DFT results

Crystal & Symmetry & Method & Result & experiment \\
\hline
monoclinic Tl₂YbP₂S₇ & C2/m & r2SCAN+rVV10 & calculated least direct gap 0.08 eV; calculated band gap with spin-orbit coupling 0.07 eV & - \\
BaV2O5 & Pmmn & HSE06 & calculated least direct gap 3.42 eV & - \\
double perovskite La₂MgPtO₆ & - & GW (G0W0 from r2SCAN) & calculated least direct gap 4.21 eV; quasiparticle weight at valence top 0.77; quasiparticle weight at conduction bottom 0.79; calculated band gap with spin-orbit coupling 4.11 eV; calculated least direct gap with spin-orbit coupling 4.11 eV & - \\
monoclinic NaCuF₄ & P2₁/c & HSE06 & calculated least direct gap 3.79 eV; calculated band gap with spin-orbit coupling 3.71 eV & - \\
triclinic Sr₄Ru₄O₁₁ & P1 & HSE06 & calculated least direct gap 0.41 eV & - \\
rhombohedral CsYbS₂ & R-3m & HSE06 & calculated least direct gap 2.40 eV & - \\
orthorhombic Ag₂CdSnTe₂Se₂ & Fmm2 & HSE06 & calculated least direct gap 0.41 eV; calculated band gap with spin-orbit coupling 0.32 eV; calculated least direct gap with spin-orbit coupling 0.32 eV & - \\
triclinic C₉H₆EuN₃O₇ & P-1 & HSE06 & calculated least direct gap 1.94 eV & - \\
monoclinic Rb₃HTe₂O₈ & C2/m & HSE06 & calculated least direct gap 4.58 eV; calculated band gap with spin-orbit coupling 4.56 eV; calculated least direct gap with spin-orbit coupling 4.59 eV & - \\
pseudocubic Si₃P₄ & P-43m & HSE06 & calculated least direct gap 1.09 eV; calculated band gap with spin-orbit coupling 1.00 eV & - \\
rhombohedral CaSc₂ZrO₆ & R3 & r2SCAN & calculated least direct gap 4.97 eV & - \\
orthorhombic Rb₂NaGaSb₂ & Ibam & HSE06 & calculated least direct gap 1.36 eV; calculated band gap with spin-orbit coupling 1.11 eV; calculated least direct gap with spin-orbit coupling 1.19 eV & - \\
trigonal Rb₂TcF₆ & P-3m1 & HSE06 & calculated least direct gap 4.50 eV & - \\
rhombohedral Cs₂URu₃O₁₂ & R-3m & HSE06 & calculated least direct gap 0.09 eV & - \\
rhombohedral K₂HgThI₆ & R3 & r2SCAN+rVV10 & calculated least direct gap 3.05 eV; calculated band gap with spin-orbit coupling 2.92 eV & - \\
orthorhombic KInMo₂O₈ & Pnma & r2SCAN & calculated least direct gap 4.26 eV & - \\
monoclinic Bi₄FeS₇ & C2/m & HSE06 & calculated least direct gap 1.80 eV & - \\
trigonal calcium metavanadate (CaV₂O₆) & P-31m & HSE06 & calculated least direct gap 3.22 eV; calculated band gap with spin-orbit coupling 3.09 eV & - \\
rhombohedral CaMn₃Br₈ & R-3m & HSE06 & calculated least direct gap 4.41 eV & - \\
tetragonal Li₂EuGeS₄ & I-42m & HSE06 & calculated least direct gap 2.19 eV & - \\
tetragonal CaGe₂As₂ & P4₂mc & HSE06 & calculated least direct gap 0.51 eV; calculated band gap with spin-orbit coupling 0.20 eV; calculated least direct gap with spin-orbit coupling 0.52 eV & - \\
RbTl2RuF6 & Pmmn & r2SCAN & calculated least direct gap 0.89 eV; calculated band gap with spin-orbit coupling 0.79 eV & - \\
triclinic La₄PtBr₅ & P-1 & HSE06 & calculated least direct gap 0.42 eV; calculated band gap with spin-orbit coupling 0.42 eV & - \\
triclinic C₂₂H₃₂MnN₁₂O₁₀ & P-1 & HSE06 & calculated least direct gap 3.20 eV & - \\
orthorhombic C₁₈H₁₀N₂SSe & Pmn2₁ & r2SCAN+rVV10 & calculated least direct gap 2.25 eV & - \\
AgP10 & P-1 & HSE06 & calculated least direct gap 1.72 eV; calculated band gap with spin-orbit coupling 1.65 eV & - \\
monoclinic Na₅LiFe₂(CO₃)₂(PO₄)₂ & Pm & HSE06 & calculated least direct gap 4.00 eV & - \\
orthorhombic dibismuth tetroxide (BiO₂) & Pnna & HSE06 & calculated least direct gap 2.25 eV; calculated band gap with spin-orbit coupling 2.17 eV; calculated least direct gap with spin-orbit coupling 2.21 eV & BiO2 (C2/c): optical gap = 2.0 eV (at an unstated temperature) \\
rhombohedral RbBaCl₃ & R3c & HSE06 & calculated least direct gap 6.51 eV; calculated band gap with spin-orbit coupling 6.48 eV & - \\
La2BeGa2O7 & P-421m & r2SCAN & calculated least direct gap 4.46 eV & - \\
monoclinic Rb₂NpCl₈ & C2/m & r2SCAN+U & calculated least direct gap 2.39 eV; calculated band gap with spin-orbit coupling 2.30 eV & - \\
monoclinic Mg₃WO₆ & P2₁/c & HSE06 & calculated least direct gap 4.69 eV; calculated band gap with spin-orbit coupling 4.60 eV; calculated least direct gap with spin-orbit coupling 4.60 eV & - \\